First-principles data

[hybrid DFT (HSE06)] rhombohedral CuInSSe [R3m], (11-20) slab, 8.0 Å film: calculated E_gap = 1.22 eV [experimental value: bulk CuInSSe (alloy, I-42d): band gap 1.2 eV]
[HSE06@PBE] monoclinic bismuth tribromide (BiBr3) [C2/m], ultrathin sheet, 2 layers: EA = 4.01 eV
[DFT (PBE)] CuPt-ordered InGaSb2, (11-20) slab, 4.5 Å film: surface energy σ = 0.30 J/m2
[SCAN] In6PAs4Sb [Pm], neutral In vacancy (next to 2 As and 2 P), 24-atom cell, from the pure elements (remark: doubtful: it includes the strain energy of another functional's geometry): formation enthalpy = 3.84 eV